Formula & Space group & System & Theory & Remark & Result & measured \\
\hline
AgInOTe & #156 & - & PBE+D3(BJ) & doubtful: it includes the strain energy of another functional's geometry & formation energy -0.4 eV/atom & - \\
AlBN2 & P3m1 & - & PBE+D3(BJ) & - & density of states within about 0.4 eV of the Fermi level 0.235 states/eV per atom & - \\
CuMgSe$_2$ & #160 & under uniaxial strain of +2% in the [0001] direction & RPBE & - & volume 26 Å³/atom & - \\
stannite-type Cu$_2$ZnGeSe$_4$ & - & +3% equibiaxial strain in (001), other strain components zero & PBEsol & - & energy relative to the unstrained cell 16.32 meV/atom; mean in-plane stress, positive in tension 3.893 GPa & - \\
K$_4$PCl & #166 & - & PBEsol & without LO-TO splitting & highest zone-center phonon frequency 221 cm-1 & - \\
MnP-type PdGe & - & biaxially strained by +1% in the (010) plane & optB88-vdW & - & calculated band gap 0.0 eV & - \\
Bi5SbSe2Te7 & P3m1 & +1% biaxial strain in the (0001) plane, other dimensions held & PET-OMat-S+D3(BJ) (machine-learned potential) & - & energy relative to the unstrained cell 1.777 meV/atom; mean in-plane stress, positive in tension 0.864 GPa & - \\
α-Hg$_2$MoO$_4$ & - & under uniaxial strain of +2.4% in the [001] direction & r²SCAN+rVV10 & - & mean electron effective mass 0.58 m_e & - \\
CoZnO$_2$ & #156 & - & PET-OMat-S (machine-learned potential) & not the ground state & elastic constant C44 32.18 GPa & - \\
KNbSe2 & P63/mmc & -3% biaxial strain in the (0001) plane, other dimensions held & HSE06@PBE & - & calculated band gap 1.2 eV & - \\
WHfSi$_2$ & #26 & - & PBE & - & formation energy -0.3 eV/atom & - \\
AlN & Fm-3m & - & PBE & - & volume 8 Å³/atom & AlN (P63mc): volume = 10.43 Å³/atom (diffraction) \\
Pb$_2$ZrTiO$_6$ & #107 & biaxially strained by +2% in the (100) plane & mBJ & - & calculated smallest direct gap 3.331 eV & - \\
Ti2SiGe3 & P3m1 & - & PBEsol & - & volume 19 Å³/atom & - \\
Cd3Zn2Se5 & R3m & +1.5% biaxial strain in the (11-20) plane & r2SCAN & - & lattice constant a 4.226 Å; lattice constant c 52.73 Å; density 5.348 g/cm³; mean distance to the nearest neighbour 2.559 Å; shortest distance from Se to its first shell of neighbours 2.464 Å; longest distance from Se to its first shell of neighbours 2.671 Å & - \\
ZnHfO3 & Cm & - & SevenNet-l3i5 (machine-learned potential) & - & lowest optical phonon at the zone centre (negative if imaginary) 59.13 cm⁻¹ & - \\
Cu$_2$InGaO$_4$ & #164 & biaxially strained by +1.2% in the (0001) plane & PBEsol & - & lattice constant a 3.175 Å; lattice constant c 11.47 Å; density 6.229 g/cm³; mean distance to the nearest neighbour 1.901 Å; shortest distance from In to its first shell of neighbours 2.154 Å; longest distance from In to its first shell of neighbours 2.154 Å & - \\
Cd$_3$MnTe$_4$ & #25 & biaxially strained by +4.5% in the (001) plane & PBE & - & largest spin moment on one atom 4.121 μB & - \\
wurtzite HgTe & - & - & PET-MAD-S 1.6+D3(BJ) (machine-learned potential) & - & bulk modulus 42 GPa & HgTe (F-43m): bulk modulus = 42.3 GPa \\
Pd$_8$In$_3$Bi & #187 & - & MACE-MPA-0 (machine-learned potential) & - & elastic constant C44 10.76 GPa; Poisson's ratio (Hill average) 0.413; longitudinal speed of sound in a polycrystal 3.617 km/s; transverse speed of sound in a polycrystal 1.393 km/s; elastic Debye temperature 180.3 K & - \\
NbTi$_2$MoN$_4$ & #123 & under 8 GPa & PET-OMat-S (machine-learned potential) & - & volume 10 Å³/atom & - \\
CsRbO & #216 & biaxially strained by -1% in the (001) plane & r2SCAN & doubtful & hole mass (harmonic mean over directions) 2.543 m_e & - \\
Sn$_2$GeSiO$_8$ & #160 & - & rigid-ion Morse (force field) & - & volume 24 Å³/atom & - \\
Al2PAs & R3m & - & PBE+D3(BJ) & doubtful: it includes the strain energy of another functional's geometry & energy relative to the Cm order 4.325 meV/atom & - \\
MgLuIn$_3$Tl$_3$ & #115 & biaxially strained by +1% in the (001) plane & r2SCAN & - & density of states within about 0.2 eV of the Fermi level 0.499 states/eV per atom & - \\
LiCuSb & #186 & - & PET-OMAD-S (machine-learned potential) & - & lowest optical phonon at the zone centre (negative if imaginary) 64.78 cm⁻¹ & - \\
InGaS$_3$ & #155 & biaxially strained by +0.8% in the (0001) plane & PBEsol & - & strain normal to the (0001) plane -0.662 % & - \\
Cu$_2$NI & #5 & - & PBEsol & - & density 5.763 g/cm³; mean distance to the nearest neighbour 2.028 Å; lattice constant a 5.061 Å; lattice constant b 5.057 Å; lattice constant c 6.525 Å; β of the conventional cell 112.3 ° & - \\
InGa$_2$SbBi$_2$ & #156 & biaxially strained by +0.75% in the (0001) plane & PET-OMAD-S (machine-learned potential) & - & energy relative to the unstrained cell 0.905 meV/atom; mean in-plane stress, positive in tension 0.587 GPa & - \\
NbCoCu & Imma & +1.6% biaxial strain in the (001) plane & PET-OMat-S (machine-learned potential) & - & volume 14 Å³/atom & - \\
Hf3TiN4 & Pm-3m & - & PBE & - & Poisson's ratio (Hill average) 0.245; longitudinal speed of sound in a polycrystal 6.428 km/s; transverse speed of sound in a polycrystal 3.735 km/s; elastic Debye temperature 552.7 K & - \\
PbSnO$_2$ & - & isolated sheet, isotropic in-plane strain of +3.2% & PBE & - & mean electron effective mass 0.54 m_e & - \\